DFT results

Crystal & Space group & System & Method & Remark & Result & measured \\
\hline
ordered ZnTe₀.₂₅Se₀.₇₅ & #215 & - & GGA-PBEsol & without LO-TO splitting & highest phonon wavenumber at q = 0 (without LO–TO splitting) 205 cm-1 & - \\
Hf₃SnO₈ & #42 & - & GGA-PBE & - & harmonic mean of the directional hole effective masses 1.485 m0 & - \\
AlB₅N₃P₃ & #187 & - & GFN1-xTB (tight binding) & doubtful: it relaxed to a cell whose proportions differ from the given one's by over 8%; without LO-TO splitting & highest phonon wavenumber at q = 0 (without LO–TO splitting) 1213 cm-1 & - \\
ordered Sn₀.₇₅Si₀.₂₅O₂ & #65 & +3% uniaxial strain along [001] & GGA-PBE & doubtful & average high-frequency dielectric constant 4.732; zero-frequency electronic refractive index (directional average) 2.175 & - \\
Ti₂WVO₈ & #65 & - & r2SCAN meta-GGA & not the ground state & volume 10.7 A^3/atom & - \\
MnGeO₄ & #65 & - & PBEsol+U & - & maximum local spin moment 2.920 Bohr magnetons & - \\
Ru₃IrCo₃ & #156 & -1% uniaxial strain along [0001] & GGA-PBE & - & volume 12.7 A^3/atom & - \\
Pb2ZrTiO6 & P4mm & +2.4% biaxial strain in the (110) plane & PET-MAD-S 1.6 (machine-learned potential) & - & volume 14.1 A^3/atom & - \\
CsAgO & I4/mmm & - & r2SCAN meta-GGA & - & unit-cell parameter a 10.27 angstrom; length of lattice vector c 6.203 angstrom; density 5.218 g cm⁻³; nearest-neighbor distance averaged over all atoms 2.365 angstrom & a = 10.243, c = 6.168 Å; CsAgO (KAgO type, I-4): density 5.1 g/cm³ (directly measured density) \\
Y2Ag2V3O10 & I4/mmm & - & r2SCAN meta-GGA & - & net spin moment 0.15 μ_B/atom & - \\
ordered Sn₀.₄Si₀.₁Ge₀.₅ & #44 & - & LAK & doubtful: it includes the strain energy of another functional's geometry & formation energy per atom 0.11 eV atom⁻¹ & - \\
TiMoC₂ & #166 & +2.4% uniaxial strain along [0001] & WC & - & mean density of states in a window of roughly ±0.2 eV centred on EF 0.336 states/eV per atom; mean Fermi velocity ⟨vF⟩ 5.061 10⁵ m/s & - \\
wurtzite gallium monoarsenide & #186 & -2.4% uniaxial strain along [1-100] & GFN1-xTB (tight binding) & without LO-TO splitting & highest phonon wavenumber at q = 0 (without LO–TO splitting) 226 cm-1 & GaAs (P63mc): highest zone-centre phonon 267 cm⁻¹ (nanostructure, Raman scattering at room temperature) \\
HfTiS4 & Pc & - & PET-MAD-S 1.6 (machine-learned potential) & - & volume 18.5 A^3/atom & - \\
TiCu₃Al₈ & #21 & - & GGA-PBEsol & - & unit-cell parameter a 5.040 angstrom; lattice parameter b 8.880 angstrom; length of lattice vector c 8.316 angstrom; density 4.054 g cm⁻³; nearest-neighbor distance averaged over all atoms 2.554 angstrom & - \\
ordered Ni₂Ge₀.₅Si₀.₅ & #59 & +1.6% uniaxial strain along [010], other dimensions held & MACE-MPA-0 (machine-learned potential) & - & E_strain 2.593 meV/atom; uniaxial stress (+ tensile, − compressive) 4.419 GPa & - \\